Calculated properties

orthorhombic PdV4 in Fmmm by r²SCAN+SOC => DOS within ~0.2 eV of E_F 1.192 states/eV per atom
tetragonal Au4HfSc5 in P4/mmm by MGGAC => DOS within ~0.2 eV of E_F 0.713 states/eV per atom
orthorhombic Pt5Fe in Cmmm by DFT-LDA => DOS within ~0.2 eV of E_F 1.084 states/eV per atom, spin polarization near E_F -17.30 %, largest atomic spin magnetic moment 3.060 μB, MAE per atom (> 0 for easy axis) -0.265 meV atom⁻¹, MAE density (easy axis if positive) -2.918 MJ/m³, orbital moment of the most magnetic element 0.080 μB
Nd2CuO4 in I4/mmm by DFT (PBEsol) => DOS within ~0.2 eV of E_F 1.686 states/eV per atom, spin polarization near E_F 95.46 %, largest atomic spin magnetic moment 2.750 μB [experimental value: ordered moment 1.3 μB (for Nd, roughly, at 0.4 K, by neutron scattering, on a single crystal)]
rhombohedral PbHg4Te5 in R-3m, in the unit cell of Cd4PbTe5 by DFT (PBEsol) => DOS within ~0.2 eV of E_F 0.497 states/eV per atom
orthorhombic Al3Rh5 in Cmmm by DFT (PBEsol) => DOS within ~0.2 eV of E_F 0.640 states/eV per atom
monoclinic Al4CuPt2 in C2/m, in the unit cell of Ni2CuAl4 by DFT (PBEsol) => DOS within ~0.2 eV of E_F 0.280 states/eV per atom
V2PdSi2 in P4/mbm, -1.5% biaxial strain in the (001) plane by DFT (r2SCAN) => DOS within ~0.2 eV of E_F 0.833 states/eV per atom, strain energy 5.558 meV atom⁻¹, mean biaxial stress (tension positive) -4.461 GPa
epsilon-dititanium nitride, (100) in-plane biaxial strain of +2.4%, no out-of-plane cell relaxation by SG4 => DOS within ~0.2 eV of E_F 0.509 states/eV per atom, strain energy 20.51 meV atom⁻¹, mean biaxial stress (tension positive) 11.01 GPa
hexagonal Cu7Rh in P-6m2, at 7.5 GPa by DFT-LDA => DOS within ~0.2 eV of E_F 0.389 states/eV per atom
cubic ZnNi4Sc in F-43m by SG4 => DOS within ~0.2 eV of E_F 0.648 states/eV per atom
orthorhombic YCa3 in Cmmm, at 8 GPa by optB88-vdW => DOS within ~0.2 eV of E_F 1.385 states/eV per atom, ⟨v_F⟩ 1.750 10⁵ m/s